Simulation summary

Compound; Symmetry; System; Functional; Remark; Result; expt.
BaLa2S4; Cmcm; neutral vacancy on the sulfur sublattice (V_{S}) (next to 3 La), 28-atom supercell; r2SCAN; doubtful: the moment doesn't fit the electron count, so bands are partly filled on this k-mesh; "M_tot per cell 1.111 μB; largest single-site spin moment (m_max) 0.069 μB"; -
O3Pt3S; R-3c; -; r2SCAN; -; formation energy per atom -0.44 eV atom⁻¹; -
F6FrRu; R-3m; -; r2SCAN+D3(BJ); -; formation energy per atom -2.38 eV atom⁻¹; -
(001)-oriented AuCu2 surface; I4_1/amd; t_film = 5.7 Å; optB86b-vdW; doubtful; work function 5.01 eV; -
ilmenite LiNbO3; -; cobalt on the lithium site (Co_{Li}), Co doping level: 12.5%; PBEsol; -; "M_tot per cell 2 μB; largest single-site spin moment (m_max) 1.949 μB"; -
AgHfZr; P4/nmm; -; r2SCAN; -; electronic density of states near the Fermi level (within about 0.2 eV) 0.948 states/eV per atom; -
(10-10)-oriented CrRu3 surface; P6_3/mmc; t_film = 11.5 Å; HSE06; -; theoretical E_gap 0.00 eV; -
β-MoO4Zn; -; hydrogen on the oxygen site (H_{O}) (2-fold site), 1 out of 16; DD-r2SCANH; -; "theoretical maximum bandgap in the neighbourhood of the Fermi energy 2.892 eV; theoretical gap between the highest occupied and lowest unoccupied levels 2.892 eV; M_tot per cell 1 μB; largest single-site spin moment (m_max) 0.506 μB"; MoO4Zn (P2/c): optical gap = 3.17 eV (at an unstated temperature, by optical absorption, on a powder of microcrystals)
(100)-oriented Nb3Ru5Ti2 surface; C2/m; t_film = 6.5 Å; HSE06; -; theoretical E_gap 0.00 eV; -
Ta10BiSb; C2/m; -; r2SCAN; doubtful: a label or description may not fit the structure that was computed; E_mix (ref. Ta5Bi and Ta5Sb, both Cmmm) 2.101 meV per atom; -
Au3Ag; P-6m2; (11-20) surface, 5.7 Å film; LDA; -; work function 5.13 eV; -
AlCuTi6; P-6m2; neutral titanium self-interstitial (Ti_{i}), 24-atom supercell, referenced to the pure elements; HSE06; doubtful: it includes the strain energy of another functional's geometry; formation energy E_f 2.15 eV; -
Bi3S2SbTe4; P1; neutral vacancy on the bismuth sublattice (V_{Bi}) (next to 4 S and 2 Te), 30-atom supercell, referenced to the pure elements; r2SCAN+D3(BJ); -; formation energy E_f 2.25 eV; -
Cu4Pt; I4/mmm; -; PBEsol; -; electronic density of states near the Fermi level (within about 0.2 eV) 0.347 states/eV per atom; -
(001)-oriented Ba7Bi2GaO2 surface; I4/mmm; t_film = 14.4 Å; AM05; doubtful: it includes the strain energy of another functional's geometry; surface energy γ 0.32 J/m2; -
(100)-oriented Au2Ca2Cu surface; Immm; t_film = 8.4 Å; HSE06; doubtful: it includes the strain energy of another functional's geometry; surface energy γ 0.83 J/m2; -
(001)-oriented Ca4Mg surface; P-42_1c; t_film = 15.4 Å; PBEsol; -; work function 2.82 eV; -
(001)-oriented Ir2Rh surface; Immm; t_film = 12.1 Å; v2-sregTM; -; work function 4.87 eV; -
Al2Pd3Zn2; R-3m; -; MACE-MPA-0 (machine-learned potential); -; "elastic constant C44 24.18 GPa; VRH Poisson's ratio 0.355; polycrystalline longitudinal elastic wave velocity vl 4.492 km/s; transverse acoustic velocity vT in polycrystalline form 2.132 km/s; ΘD (elastic) 285.0 K"; -
Br6Ca2Hg; C2/m; neutral vacancy on the calcium sublattice (V_{Ca}), 27-atom supercell; PBEsol+SOC; -; "M_tot per cell 1.964 μB; largest single-site spin moment (m_max) 0.308 μB; largest single-atom μ_orb (magnitude) 0.026 μB"; -
Hg2S3SeZn2; Cm; -; SevenNet-0 (machine-learned potential); -; lowest zone-center optical phonon frequency (negative if imaginary) 28.23 cm^-1; -
(010)-oriented Au6RhZr2 surface; C2/m; t_film = 5.8 Å; SCAN+rVV10; -; work function 4.76 eV; -
O12ReU3; Im-3m; -; PBEsol+U; doubtful; "electronic density of states near the Fermi level (within about 0.4 eV) 0.316 states/eV per atom; near-EF spin polarization 47.10 %"; -
(010)-oriented Ga3Y4Zn surface; Imm2; t_film = 10.7 Å; LDA; doubtful: it includes the strain energy of another functional's geometry; surface energy γ 1.43 J/m2; -